{"formula": "barium platinum copper antimonide Ba2PtCuSb2", "sg": "P-6m2", "xc": "MACE-MPA-0 (machine-learned potential)", "volume [Å³/atom]": 29.8}
{"formula": "PbSi5Ge6", "sg": "P3m1", "xc": "PBEsol", "volume [Å³/atom]": 22.6}
{"formula": "Fe3B", "sg": "Pnma", "case": "-1% biaxial strain in the (010) plane", "xc": "PBEsol", "volume [Å³/atom]": 9.1}
{"formula": "Hf2CAs", "sg": "P6_3/mmc", "xc": "PBEsol", "volume [Å³/atom]": 15.4}
{"formula": "CaF2-type platinum dialuminide", "xc": "HSE06", "volume [Å³/atom]": 17.1, "lab value": "volume 17.20 Å³/atom (diffraction)"}
{"formula": "ZnMg5SSe5", "sg": "R3", "xc": "HSE06", "volume [Å³/atom]": 25.1}
{"formula": "magnesium cadmium mercury sulfide MgCdHgS3", "sg": "C222_1", "xc": "r²SCAN", "volume [Å³/atom]": 24.6}
{"formula": "WPt5", "sg": "P4/mmm", "case": "at 10 GPa", "xc": "MACE-MPA-0 (machine-learned potential)", "volume [Å³/atom]": 15.2}
{"formula": "Zr3Pd4In2 intermetallic", "sg": "P-3m1", "case": "under 6 GPa pressure", "xc": "r²SCAN", "volume [Å³/atom]": 17.6}
{"formula": "La2CdS4", "sg": "Fd-3m", "xc": "r²SCAN", "volume [Å³/atom]": 28.9}
{"formula": "NbS3", "sg": "Cmcm", "xc": "HSE06+D3(BJ)", "volume [Å³/atom]": 17.5}
{"formula": "ordered In0.5Ga0.5As", "sg": "P3m1", "case": "+1.6% equibiaxial strain in (10-10)", "xc": "PET-MAD-S 1.6 (machine-learned potential)", "volume [Å³/atom]": 26.2}